{"compound": "O5 Ta2", "space_group": "No. 65", "system": "(001) plane strained biaxially by +1%", "measured": "unstrained O5 Ta2 (Pmmm): volume = 12.73 Å³/atom (diffraction)", "method": "AM05", "mean atomic volume [Å³ per atom]": 14.1}
{"compound": "I1 Li3 S1", "space_group": "No. 146", "method": "r2SCAN+D4", "mean atomic volume [Å³ per atom]": 21.0}
{"compound": "Mn1 O3 Zn1", "space_group": "No. 155", "system": "(0001) plane strained biaxially by +3%", "method": "PBEsol", "mean atomic volume [Å³ per atom]": 9.9}
{"compound": "Ag2 Ca1 Pb2 Zr1", "space_group": "No. 189", "system": "at 6 GPa", "method": "PBE", "mean atomic volume [Å³ per atom]": 22.5}
{"compound": "Ge1 Sn1", "space_group": "No. 186", "method": "PBEsol", "mean atomic volume [Å³ per atom]": 28.4}
{"compound": "Cl3 K2 Na1", "space_group": "No. 164", "system": "(0001) plane strained biaxially by +1.2%", "method": "PBE", "mean atomic volume [Å³ per atom]": 29.3}
{"compound": "Fe1 N2 Pb2", "space_group": "No. 139", "method": "MACE-MPA-0 (machine-learned potential)", "remark": "not the ground state", "mean atomic volume [Å³ per atom]": 17.4}
{"compound": "Co2 Er6 Sn1", "space_group": "No. 71", "method": "PBE", "mean atomic volume [Å³ per atom]": 24.4}
{"compound": "Cd1 F2", "space_group": "No. 136", "measured": "Cd1 F2 (Fm-3m): volume = 13.03 Å³/atom (diffraction)", "method": "PET-MAD-S 1.6+D3(BJ) (machine-learned potential)", "mean atomic volume [Å³ per atom]": 15.1}
{"compound": "Fe1 Li1 N1", "space_group": "No. 186", "method": "PBEsol", "mean atomic volume [Å³ per atom]": 10.5}
{"compound": "Heusler Co2MnSi", "space_group": "No. 225", "measured": "volume = 11.09 Å³/atom (diffraction)", "method": "LDA", "mean atomic volume [Å³ per atom]": 10.5}
{"compound": "Fe1 Mn1 Ta1", "space_group": "No. 38", "method": "PET-OMat-S (machine-learned potential)", "mean atomic volume [Å³ per atom]": 12.9}
{"compound": "Ni1 S6 Si1 Y2", "space_group": "No. 123", "method": "MACE-MPA-0 (machine-learned potential)", "mean atomic volume [Å³ per atom]": 19.0}
{"compound": "Ba2 Eu1 Gd4 O9", "space_group": "No. 146", "method": "PBE+U", "mean atomic volume [Å³ per atom]": 17.7}
{"compound": "wurtzite ZnSe", "space_group": "No. 186", "system": "(0001) plane strained biaxially by +0.75%", "measured": "unstrained ZnSe (P63mc): volume = 22.39 Å³/atom (diffraction)", "method": "rSCAN", "mean atomic volume [Å³ per atom]": 22.8}
{"compound": "Cu2SnS3", "space_group": "Cc", "system": "+0.8% biaxial strain in the (100) plane", "measured": "unstrained Cu2SnS3 (Cc): volume = 20.06 Å³/atom (293 K, diffraction)", "method": "PBEsol", "mean atomic volume [Å³ per atom]": 19.8}
{"compound": "Bi1 In1 Ir1", "space_group": "No. 216", "method": "TPSS", "mean atomic volume [Å³ per atom]": 23.4}
{"compound": "PbSi7C8", "space_group": "P3m1", "system": "-1% uniaxial strain along [0001]", "method": "PBE", "mean atomic volume [Å³ per atom]": 11.3}
{"compound": "ZrSiO4", "space_group": "I41/amd", "system": "-0.75% uniaxial strain along [001]", "measured": "unstrained ZrSiO4 (I41/amd): volume = 10.99 Å³/atom (diffraction)", "method": "PET-OMat-S (machine-learned potential)", "mean atomic volume [Å³ per atom]": 11.2}
{"compound": "Bi3 Ni4 Sb1", "space_group": "No. 187", "system": "+1.5% axial strain in the [1-100] direction", "method": "PET-MAD-S 1.6 (machine-learned potential)", "mean atomic volume [Å³ per atom]": 18.9}
{"compound": "Al1 As8 Ga4 In3", "space_group": "No. 6", "system": "(001) plane strained biaxially by +1%", "method": "PBE", "mean atomic volume [Å³ per atom]": 26.2}
{"compound": "Ba1 O2", "space_group": "No. 63", "measured": "Ba1 O2 (I4/mmm): volume = 16.52 Å³/atom (diffraction)", "method": "PBEsol", "mean atomic volume [Å³ per atom]": 20.6}
{"compound": "Hf2Ti4C3N3", "space_group": "Cm", "method": "PBEsol", "mean atomic volume [Å³ per atom]": 10.4}
{"compound": "cubic SnTe", "measured": "volume = 31.45 Å³/atom (diffraction)", "method": "r2SCAN", "mean atomic volume [Å³ per atom]": 32.4}
{"compound": "D022 VAl3", "space_group": "No. 139", "system": "(001) plane strained biaxially by +3.6%", "method": "r2SCAN+rVV10", "mean atomic volume [Å³ per atom]": 15.2}
{"compound": "zinc blende InBi", "system": "(110) plane strained biaxially by -0.8%", "measured": "unstrained InBi (P4/nmm): volume = 29.88 Å³/atom (diffraction)", "method": "optB88-vdW", "mean atomic volume [Å³ per atom]": 40.5}
{"compound": "Ag1 Al5", "space_group": "No. 12", "method": "PBE", "mean atomic volume [Å³ per atom]": 16.7}
{"compound": "Ba1 C1 Te1 Zn2", "space_group": "No. 156", "method": "PBE", "mean atomic volume [Å³ per atom]": 22.8}
{"compound": "Ge1 Hf1 Si3 Ti3", "space_group": "No. 6", "system": "(010) plane strained biaxially by +2.4%", "method": "rSCAN", "mean atomic volume [Å³ per atom]": 16.1}
{"compound": "In2 Te4 Zn1", "space_group": "No. 82", "method": "PBEsol", "mean atomic volume [Å³ per atom]": 32.6}
{"compound": "Bi1 Pd1", "space_group": "No. 194", "system": "+2.4% axial strain in the [1-100] direction", "measured": "unstrained Bi1 Pd1 (P63/mmc): volume = 22.04 Å³/atom (diffraction)", "method": "PBEsol", "mean atomic volume [Å³ per atom]": 22.2}
{"compound": "GaSc3N4", "space_group": "P-43m", "method": "PBEsol", "mean atomic volume [Å³ per atom]": 13.5}